DFT results

Within DFT-LDA, the (100) surface of LiMnAs (P4/nmm) (9.6 Å film) (remark: not the ground state) is found to have a calculated band gap of 0.00 eV.

Within HSEsol, orthorhombic SnSi$_2$Ge$_3$ (Cmc2$_1$) is found to have a calculated band gap of 0.73 eV.

Within DFT-LDA, the (11-20) facet of rhombohedral ordered AlP$_{0.5}$As$_{0.5}$ (R3m) (11.8 Å film) is found to have a calculated band gap of 1.00 eV.

The (10-10) facet of δ′-NbN (12.9 Å film) was studied in DFT-LDA, where its calculated band gap equals 0.00 eV. Measurements on bulk NbN (δ, cubic, Fm-3m) find a band gap of 0 eV (a metal, no gap).

The (11-20) surface of Zn3S2Se (P3m1) (7.7 Å film) was studied in GGA-PBEsol, where its calculated band gap equals 2.26 eV.

The (110) facet of pyrite PdSe$_2$ (6.7 Å film) was studied in GGA-PBEsol, where its calculated band gap equals 0.00 eV. In experiments on bulk PdSe2 (distorted pyrite-type orthorhombic, Pbca), the band gap is 0.4 eV.

The (10-10) facet of rhombohedral ordered Mg$_{0.5}$Zn$_{0.5}$Se (R-3m) (4.4 Å film) was studied in HSEsol, where its calculated band gap equals 0.89 eV.

monoclinic MgZn$_2$Cd$_3$O$_6$ (Cm) was studied in HSE06@PBE, where its calculated band gap equals 2.01 eV.

HgTe (F-43m) was studied in revTPSS, where its calculated band gap equals 0.00 eV. In experiments on it, the band gap is 0 eV (a semimetal, at an unstated temperature).

rhombohedral ordered PdSe$_{1.25}$S$_{0.75}$ (R3) was studied in r²SCAN, where its calculated band gap equals 0.00 eV.

Within PBE+D3(BJ), orthorhombic Li$_2$AgF$_5$ (Cmcm) (remark: doubtful: it relaxed to a cell whose proportions differ from the given one's by over 8%) is found to have a calculated band gap of 0.00 eV.

MgO (Fm-3m) was studied in HSE06@PBE, where its calculated band gap equals 6.63 eV. When it is measured, the band gap is 8.0 eV (probably optical gap).

Within GGA-PBEsol, the (001) surface of Cu2S (P43212) (5.2 Å film) is found to have a calculated band gap of 1.10 eV. Measurements on bulk Cu2S (phase not stated) find a band gap of 1.2 eV (0 K).

The (11-20) facet of trigonal Ge$_3$C (P3m1) (5.4 Å film) was studied in DFT-LDA, where its calculated band gap equals 0.00 eV.

The (010) facet of orthorhombic ordered Sn$_{0.5}$Si$_{0.5}$O$_2$ (Cmmm) (9.6 Å film) was studied in HSE06@PBE, where its calculated band gap equals 3.21 eV.

The (11-20) facet of delta-WN (P-6m2) (9.9 Å film) was studied in PBE+rVV10L, where its calculated band gap equals 0.00 eV.